Simulation summary

DFT (r2SCAN) gives the wurtzite ZnSe (10-10) surface (13.8 Å film) a calculated E_g (direct) of 2.160 eV. Measurements on bulk ZnSe (wurtzite, P63mc) find a band gap of 2.83 eV (300 K, direct). r2SCAN+D3(BJ) predicts that BiSbTe3 [P2/m, monoclinic] has a ΔH_f of -0.2 eV/atom. DFT (LDA) predicts that a two-dimensional structure of ZrSnSe4 [P2/m, monoclinic] (1 layer) has a work function Φ of 6.0 eV. vdW-DF-cx predicts that a slab cut parallel to the (001) plane of TiGeSi (about 9 Å thick (on the ordered crystal's own axes), with Pd for the outermost Ge) has a density of states within about 0.2 eV of the Fermi energy of 0.642 states/eV per atom. r2SCAN+D3(BJ) predicts that Sn2SSe2Te [Pm, monoclinic] has an average interlayer distance d of 6.348 Å. DFT (r2SCAN) predicts that delafossite PtCoO2 has a cell volume per atom of 10 Å3/atom. DFT (r2SCAN) predicts that silicon-site copper (site 1 of 5) in Co2Ni2Si7Ge [Fmm2, orthorhombic] (1 in 14) has a ΔE_sub of 1.2 eV. DFT (LDA) gives monoclinic NaN3 (remark: doubtful: it includes the strain energy of another functional's geometry) a ΔH_f of -0.3 eV/atom. As measured, NaN3 (R-3m) has a formation enthalpy of 21.71 kJ/mol (298 K). DFT-PBE gives TaNbN2 [P-6m2] a C44 of 224.8 GPa, a ν (Hill average) of 0.217, a longitudinal wave velocity of the polycrystalline aggregate of 7.422 km/s, an isotropic aggregate V_S of 4.463 km/s and a Debye temperature from elastic wave velocities of 662.0 K. hybrid DFT (HSE06) predicts that a two-dimensional structure of rucklidgeite (PbBi2Te4) [R-3m, rhombohedral] (1 layer) has a calculated bandgap energy of 1.4 eV. In the lab, PbBi2Te4 (R-3m) shows a band gap of 0.23 eV (an indirect gap, at 17 K, by angle-resolved photoemission, on a single crystal). GFN1-xTB (tight binding) gives Al5InP4As2 [Cm] a Hill shear modulus of 29.71 GPa, a Young's modulus (Voigt–Reuss–Hill average) of 77.42 GPa, a maximum phonon frequency at Γ (simulation cell) of 408.6 cm^-1, an excess enthalpy over a mechanical mixture of Cm In3P2As and Cm Al3P2As of -107.2 meV atom⁻¹, a ν (Hill average) of 0.303 and a theoretical Vickers hardness (H_v, empirical model) of 4.487 GPa. DFT (r2SCAN) predicts that the (11-20) surface of WTiC2 [P-6m2] (5.4 Å film) (remark: doubtful: the k-mesh, or the interpolation on it, may be too coarse) has a density of states within about 0.2 eV of the Fermi energy of 0.413 states/eV per atom. DFT-PBE gives the NbMn (10-10) surface [R-3m, rhombohedral] (6.0 Å film) (remark: doubtful) a specific surface energy of 2.1 J/m2. DFT-PBE gives a neutral Nb vacancy in NbMoS4 [P-6m2] (24-atom cell, from the pure elements) (remark: doubtful: it includes the strain energy of another functional's geometry) a defect formation enthalpy ΔH_f of 5.3 eV. RPBE predicts that Ba2TiNbO6 [P4/mmm, tetragonal] has a density of states within about 0.4 eV of the Fermi energy of 0.215 states/eV per atom. DFT-PBEsol predicts that the D022 TiAl3 (100) surface [I4/mmm, tetragonal] (3.8 Å film) has a density of states within about 0.2 eV of the Fermi energy of 1.063 states/eV per atom. DFT-PBEsol gives the Ta2S5 (010) surface [Pmmn, orthorhombic] (21.9 Å film) a work function Φ of 5.4 eV. BLYP gives the Cu (001) surface [Fm-3m, cubic] (8.9 Å film) a density of states within about 0.2 eV of the Fermi energy of 0.305 states/eV per atom. DFT (r2SCAN) gives the HfSiS (100) surface [P4/nmm, tetragonal] (8.8 Å film) a work function Φ of 4.7 eV. HSE06@PBE gives a sheet of InGaSeTe [R3m] (1 layer) (remark: doubtful) an electron affinity (EA) of 4.2 eV. DFT-PBEsol gives a slab cut parallel to the (111) plane of Ag3Zn (about 9 Å thick) (remark: doubtful) a density of states within about 0.2 eV of the Fermi energy of 0.341 states/eV per atom. DFT-PBE predicts that chlorine-site oxygen in Sn2SbCl [R-3m, rhombohedral] (1 in 7) has a ΔE_sub of -0.6 eV. optB88-vdW predicts that ZrTaAlC [P-6m2, hexagonal] has a density of states within about 0.4 eV of the Fermi energy of 0.357 states/eV per atom. DFT-PBEsol predicts that cobalt-site platinum (site 1 of 2) in TaWCo6 [P-6m2, hexagonal] (5.56% Pt) has an a-axis lattice constant of 5.107 Å, a c lattice constant of 4.100 Å, an average distance from the impurity site to the 12 nearest atoms of 2.577 Å and a lattice volume change on a per-atom basis of 2.205 %. DFT-PBE predicts that Ta substituting for Sc in B2 ScCu [Pm-3m] (1 in 16) has an a-axis lattice constant of 3.250 Å, an average distance from the impurity site to the 8 nearest atoms of 2.691 Å and a lattice volume change on a per-atom basis of -0.765 %. HSE06@PBE gives YNbO4 [P2/c, monoclinic] a calculated largest gap near E_F of 5.400 eV and a calculated HOMO-LUMO gap of 5.400 eV. In experiments on YNbO4 (C2/c), the optical gap is 4.4 eV (at an unstated temperature, from Tauc plots of transmittance, on a single crystal). DFT (LDA) predicts that the (001) surface of bridgmanite (MgSiO3) [Pnma] (4.7 Å film) has an electron affinity (EA) of 2.9 eV. DFT-PBE gives the ZrTiSi2 (100) surface [Pmn21, orthorhombic] (3.7 Å film) a work function Φ of 4.0 eV. DFT-PBEsol gives cadmium at a substitutional site in hexagonal close-packed Li (1 in 48) a density of states within about 0.4 eV of the Fermi energy of 0.459 states/eV per atom. DFT-PBE gives carbon-site sulfur in TiAlC2 [R-3m, rhombohedral] (1 in 14) an a-axis lattice constant of 3.107 Å, a c lattice constant of 14.91 Å, an average distance from the impurity site to the 6 nearest atoms of 2.382 Å and a lattice volume change on a per-atom basis of 3.627 %. PBE+D3(BJ) predicts that In6Te5S [Cm, monoclinic] has a ΔH_f of -0.3 eV/atom. DFT (r2SCAN) predicts that NaAu3 [Fm-3m] has a volumetric mass density of 13.99 g/cm^3, a mean nearest-neighbour distance of 2.871 Å, an a-axis lattice constant of 6.631 Å, an average distance between Au and its 8 nearest neighbours of 2.871 Å and an average distance between Na and its 8 nearest neighbours of 2.871 Å.